{"formula": "Zn5Ga", "sg": "P-62m", "xc": "r²SCAN", "volume [A^3/atom]": 15.4}
{"formula": "Cu7Mn11O24", "sg": "C2/m", "xc": "r2SCAN+U", "volume [A^3/atom]": 10.4}
{"formula": "WNi12Ga3", "sg": "P4/mmm", "xc": "r²SCAN", "volume [A^3/atom]": 11.2}
{"formula": "Cs2IrCl5F", "sg": "I4mm", "xc": "r2SCAN+rVV10", "volume [A^3/atom]": 28.0}
{"formula": "Ca7Co4Sn13", "sg": "P4/m", "xc": "r²SCAN", "volume [A^3/atom]": 23.9}
{"formula": "NiZn", "sg": "C2/m", "lab value": "NiZn (Pm-3m): volume 12.30 Å³/atom (diffraction)", "xc": "r²SCAN", "volume [A^3/atom]": 11.7}
{"formula": "CeMoO4Cl", "sg": "P21/c", "lab value": "CeMoO4Cl (Pc): volume 15.71 Å³/atom (297 K, diffraction)", "xc": "r2SCAN+U", "volume [A^3/atom]": 15.8}
{"formula": "CrTe2 (chromium ditelluride)", "sg": "C2/m", "xc": "r2SCAN+rVV10", "volume [A^3/atom]": 25.9}
{"formula": "Sc9In3N2", "sg": "P-3m1", "xc": "r²SCAN", "volume [A^3/atom]": 19.3}
{"formula": "CaNiPt", "sg": "Imma", "xc": "r²SCAN", "volume [A^3/atom]": 16.8}
{"formula": "V5Pt4Ga", "sg": "P4/mmm", "xc": "r²SCAN", "volume [A^3/atom]": 14.2}
{"formula": "VCoRh2", "sg": "P4/mmm", "xc": "r²SCAN", "volume [A^3/atom]": 12.9}
{"formula": "Cs4SnGe3Br12", "sg": "Im-3m", "xc": "r2SCAN+rVV10", "volume [A^3/atom]": 34.5}
{"formula": "RbPbMoF6", "sg": "Imma", "xc": "r2SCAN+U", "volume [A^3/atom]": 18.4}
{"formula": "V2W2Mo5", "sg": "P-1", "xc": "r²SCAN", "volume [A^3/atom]": 15.2}
{"formula": "BiI3 (bismuth(III) iodide)", "sg": "P-31m", "lab value": "BiI3 (R-3): volume 42.23 Å³/atom (diffraction)", "xc": "r2SCAN+rVV10", "volume [A^3/atom]": 43.0}
{"formula": "Rb2KVCl6", "sg": "C2/m", "xc": "r2SCAN+U+rVV10", "volume [A^3/atom]": 28.9}
{"formula": "NaUSb2S6", "sg": "R3", "xc": "r2SCAN+rVV10", "volume [A^3/atom]": 26.1}
{"formula": "BaYCuTe3", "sg": "P2_1/m", "lab value": "BaYCuTe3 (Cmcm): volume 30.44 Å³/atom (diffraction)", "xc": "r2SCAN+rVV10", "volume [A^3/atom]": 32.3}
{"formula": "LiMg2Ga", "sg": "Fm-3m", "lab value": "volume 17.72 Å³/atom (diffraction)", "xc": "r²SCAN", "volume [A^3/atom]": 18.1}
{"formula": "La2Ni4PtSb3", "sg": "P-4m2", "xc": "r²SCAN", "volume [A^3/atom]": 19.4}
{"formula": "K2SrBr2Cl2", "sg": "C2/m", "xc": "r2SCAN+rVV10", "volume [A^3/atom]": 31.4}
{"formula": "C6H6S5", "sg": "P2_1/c", "lab value": "volume 13.61 Å³/atom (293 K, diffraction)", "xc": "r2SCAN+rVV10", "volume [A^3/atom]": 12.9}
{"formula": "Y2ScCu2", "sg": "P4/mbm", "xc": "r²SCAN", "volume [A^3/atom]": 22.2}